DFT results

At the revPBE+D3 level, β-gallium monosulfide shows an effective isotropic shear modulus μ of 25.9 GPa, a polycrystalline elastic modulus E of 64.3 GPa, an aggregate Poisson's ratio of 0.241, an elastic constant C11 of 114 GPa, an elastic constant C12 of 29.7 GPa and an elastic constant C13 of 13.2 GPa. In the lab, it shows a C11 of 122 GPa (Brillouin scattering by Polian et al.), a C12 of 33.4 GPa (Brillouin scattering by Polian et al.) and a C13 of 15 GPa (β, single crystal, Brillouin scattering).
At the DFT (LDA) level, wurtzite zinc(II) oxide shows an effective isotropic shear modulus μ of 42.8 GPa, a polycrystalline elastic modulus E of 118 GPa, an aggregate Poisson's ratio of 0.378, an elastic constant C11 of 222 GPa, an elastic constant C12 of 138 GPa and an elastic constant C13 of 124 GPa. As measured, ZnO (P63mc) has a shear modulus of 47 GPa, a Young's modulus of 123.5 GPa (ceramic, pore-free), a Poisson's ratio of 0.36 (polycrystal, 298 K), a C11 of 209.7 GPa (single crystal, 300 K), a C12 of 120 GPa (zincite, single crystal, 298 K) and a C13 of 106.1 GPa (300 K).
At the revPBE level, hexagonal erbium metal [P6_3/mmc, no. 194] shows an effective isotropic shear modulus μ of 28.7 GPa, a polycrystalline elastic modulus E of 70.2 GPa, an aggregate Poisson's ratio of 0.222, an elastic constant C11 of 81.3 GPa, an elastic constant C12 of 25.3 GPa and an elastic constant C13 of 20.3 GPa. Measurements on Er (P63/mmc) find a shear modulus of 29.6 GPa (low reliability), a Young's modulus of 73.1 GPa (polycrystal, 298 K), a Poisson's ratio of 0.238 (hcp), a C11 of 84.1 GPa (295 K, measured values compiled by Hearmon), a C12 of 29.4 GPa (hexagonal, single crystal, 298 K) and a C13 of 22.22 GPa (hcp, 300 K).
According to DFT (PBEsol), face-centered cubic metallic lead has an effective isotropic shear modulus μ of 12.6 GPa, a polycrystalline elastic modulus E of 34.6 GPa, an aggregate Poisson's ratio of 0.379, an elastic constant C11 of 55.9 GPa, an elastic constant C12 of 43.3 GPa and an elastic constant C13 of 43.3 GPa. Measurements on it find a shear modulus of 5.4 GPa (approximate), a Young's modulus of 15.89 GPa, a Poisson's ratio of 0.43 (isotropic), a C11 of 49.66 GPa (fcc, single crystal, 296 K, adiabatic) and a C12 of 40.9 GPa (single crystal, 293 K, adiabatic, vibrating rod resonance).
At the optB86b-vdW level, cubic perovskite barium tin oxide shows an effective isotropic shear modulus μ of 96.0 GPa, a polycrystalline elastic modulus E of 236 GPa, an aggregate Poisson's ratio of 0.230, an elastic constant C11 of 275 GPa, an elastic constant C12 of 81.3 GPa and an elastic constant C13 of 81.3 GPa. As measured, it has a shear modulus of 99.9 GPa (cubic, ceramic), a Young's modulus of 244 GPa (ceramic, 298 K, 95% dense) and a Poisson's ratio of 0.22 (cubic, ceramic).
At the DFT (r2SCAN) level, chromium germanium carbide MAX phase [P6_3/mmc, no. 194] shows an effective isotropic shear modulus μ of 82.6 GPa, a polycrystalline elastic modulus E of 191 GPa, an aggregate Poisson's ratio of 0.158, an elastic constant C12 of 75.7 GPa, an elastic constant C13 of 23.6 GPa and an elastic constant C33 of 186 GPa. Experimentally, it has a shear modulus of 80 GPa (ultrasound), a Young's modulus of 208 GPa (211 MAX phase) and a Poisson's ratio of 0.29 (211 MAX phase).
At the DFT (r2SCAN) level, inverse spinel NiFe2O4 [Imma] shows an effective isotropic shear modulus μ of 72.9 GPa, a polycrystalline elastic modulus E of 195 GPa and an aggregate Poisson's ratio of 0.337. Experimentally, NiFe2O4 (Fd-3m) has a shear modulus of 73.4 GPa (polycrystal, 298 K), a Young's modulus of 180 GPa and a Poisson's ratio of 0.327 (polycrystal, 298 K).
At the vdW-DF-cx level, titanite-type CaSi2O5 [C2/c] shows an effective isotropic shear modulus μ of 59.5 GPa, a polycrystalline elastic modulus E of 160 GPa, an aggregate Poisson's ratio of 0.343, an elastic constant C11 of 262 GPa, an elastic constant C12 of 86.4 GPa and an elastic constant C13 of 90.1 GPa.